rVV10 gives tetragonal Hf2VW3 [No. 123] a calculated VBM–CBM gap of 0.00 eV. evGW0@PBEsol predicts that triclinic C14H4Se12 [No. 2] (in the unit cell of C14H4S12) has a calculated VBM–CBM gap of 1.56 eV. rev-vdW-DF2 gives monoclinic SnGeBi4Te8 [No. 8] (+1.5% axial strain in the [010] direction) a calculated Eg^dir of 0.239 eV. r2SCAN gives orthorhombic Cd4HgS4Te [No. 44] a Debye temperature (elastic) of 187.3 K. HSE06 predicts that delafossite AgScO2 has an electron effective mass m* of 0.60 m₀. PET-OMAD-S (machine-learned potential) gives monoclinic Ag2Ta2Se5S [No. 8] (uniaxial [010] strain of +2%, laterally clamped) a total energy per atom referenced to zero strain of 3.386 meV/atom and a σ (uniaxial, tension positive) of 2.605 GPa. SOGGA predicts that monoclinic Pb2LaBiO6 [No. 12] has an average volume per atom of 16.1 Å3/atom. r2SCAN gives MgZnSn2As4 [Fmm2] a total energy with respect to the I-4-ordered phase of 8.138 meV/atom. MS2 predicts that monoclinic SnWO5 [No. 5] (+1% axial strain in the [010] direction) has an electron effective mass m* of 1.31 m₀. When unstrained HfGeO4 (I41/a) is measured, the volume is 10.34 Å³/atom (diffraction). PET-OMAD-S (machine-learned potential) gives scheelite HfGeO4 (under biaxial strain of -1.2% in the (110) plane) an average volume per atom of 10.1 Å3/atom. MACE-MPA-0 (machine-learned potential) predicts that tetragonal MoB [No. 141] (uniaxial [001] strain of -4.5%, laterally clamped) has a total energy per atom referenced to zero strain of 41.84 meV/atom and a σ (uniaxial, tension positive) of -30.34 GPa. r2SCAN-L predicts that trigonal TaWS2Te2 [No. 156] (remark: doubtful: it includes the strain energy of another functional's geometry) has a formation energy from the elements of -0.52 eV atom⁻¹. MGGAC gives tetragonal Y2Co5P2 [No. 123] (under biaxial strain of -1.5% in the (001) plane) a calculated VBM–CBM gap of 0.00 eV. SG4 predicts that BaCaIr3Rh [R-3m] has an average DOS within approximately ±0.4 eV of the Fermi level of 1.077 states/eV per atom. Experiment gives unstrained Cs2AgBiBr6 (Fm-3m) a highest zone-centre phonon of 177.3 cm⁻¹ (single crystal, multi-wavelength Raman spectroscopy). PBEsol gives Cs2AgBiBr6 [Fm-3m] (+2% biaxial strain in the (111) plane) (remark: without LO-TO splitting) a top zone-centre optical mode of 170 cm⁻¹. CHGNet 0.3.0+D3(BJ) (machine-learned potential) gives CS2 [Pbcn] (at 1.5 GPa) (remark: doubtful: it relaxed to a cell whose proportions differ from the given one's by over 8%) an average volume per atom of 22.7 Å3/atom. rev-vdW-DF2 gives tetragonal Nb2Rh2InSb [No. 122] (remark: doubtful: it includes the strain energy of another functional's geometry) a formation energy from the elements of -0.33 eV atom⁻¹. Experimentally, O2 (α, C2/m) at ambient pressure has a density of 1.53 g/cm³ (crystallographic). HSE06+D3 gives α-O [C2/m] (at 1.5 GPa) a unit cell dimension a of 5.684 Å, a lattice parameter b of 3.203 Å, a c-axis lattice parameter of 4.083 Å, a volumetric mass density of 1.701 g/cm3, an average nearest-neighbor distance ⟨dNN⟩ of 1.208 Å and a minimum distance from O to its nearest neighbors of 1.208 Å. OFR2 predicts that tetragonal NpAsTe [No. 129] has an average DOS within approximately ±0.2 eV of the Fermi level of 1.429 states/eV per atom, a spin polarization near the Fermi level of 86.22 % and a maximum site-projected spin moment of 3.510 μ_B. r2SCAN gives MnFe3Sn4 [R3] a total magnetic moment per atom of 1.12 μB/atom. r2SCAN predicts that orthorhombic GaNbO4 [No. 65] has a transverse sound velocity vt of the polycrystalline aggregate of 4.284 km s⁻¹ and a Debye temperature (elastic) of 641.9 K. PBEsol predicts that ZrTa2NiSi4 [Pmm2] (at 3 GPa) has a unit cell dimension a of 3.763 Å, a lattice parameter b of 6.536 Å, a c-axis lattice parameter of 4.788 Å, a volumetric mass density of 8.802 g/cm3, an average nearest-neighbor distance ⟨dNN⟩ of 2.447 Å and a Zr-site bond length averaged over the 10 nearest neighbours of 2.885 Å. PBEsol predicts that tetragonal SrPbZn2Cl8 [No. 82] has a median energy of optical transitions of 8.066 eV. M05-2X predicts that orthorhombic MoF6 [No. 62] (+0.75% axial strain in the [001] direction) has a calculated Eg^dir of 9.641 eV.